According to r2SCAN+rVV10, Pt substituting for Ge in alpha-PbO2-type GeO2 in Pbcn (1 in 16) has a calculated widest band gap in the vicinity of the Fermi level of 2.329 eV and a calculated E_LUMO − E_HOMO of 2.329 eV. In the lab, undoped GeO2 (rutile, P42/mnm) shows a band gap of 4.68 eV (10 K, optical absorption).
According to DFT-PBEsol, ZrY2As3 in I4/mmm has a D(E) averaged from about 0.2 eV below to about 0.2 eV above EF of 0.286 states/eV per atom.